First-principles data

formula & space group & case & theory & remark & result & experiment \\
\hline
MgVO3 & Cmcm & - & PBEsol & - & volume 13.9 Å³ per atom & MgVO3 (Cmmm): volume = 13.88 Å³/atom (diffraction) \\
SnPtSe4 & C2/m & - & r²SCAN+rVV10 & - & bulk modulus 43 GPa & - \\
Zr2Ir2GaAl & P-6m2 & - & AM05 & doubtful: it relaxed to a cell whose proportions differ from the given one's by over 8% & formation energy -0.77 eV per atom & - \\
Zn3SnHg2S6 & P1 & -3.6% uniaxial strain along [100], other dimensions held & PBEsol & - & energy relative to the unstrained cell 8.876 meV/atom; uniaxial stress, positive in tension -3.475 GPa & - \\
NbNi3Te4 & P-43m & - & r2SCAN & - & formation energy -0.27 eV per atom & - \\
Mn2MoSeTe5 & Cm & - & r²SCAN+rVV10 & doubtful & density 6.574 g/cm³; mean distance to the nearest neighbour 2.640 Å; lattice constant a 6.426 Å; lattice constant b 11.14 Å; lattice constant c 6.871 Å; β of the conventional cell 108.6 ° & - \\
PtCo3Al4 & P4/mmm & +1.5% [110] uniaxial strain, lateral dimensions fixed & r2SCAN & - & mean distance to the nearest neighbour 2.479 Å; shortest distance from Pt to its first shell of neighbours 2.679 Å; longest distance from Pt to its first shell of neighbours 2.822 Å & - \\
BiSbSe3 & C2/m & - & PET-OMAD-S (machine-learned potential) & doubtful: it relaxed to a cell whose proportions differ from the given one's by over 8% & lowest optical phonon at the zone centre (negative if imaginary) -34.43 cm⁻¹ & - \\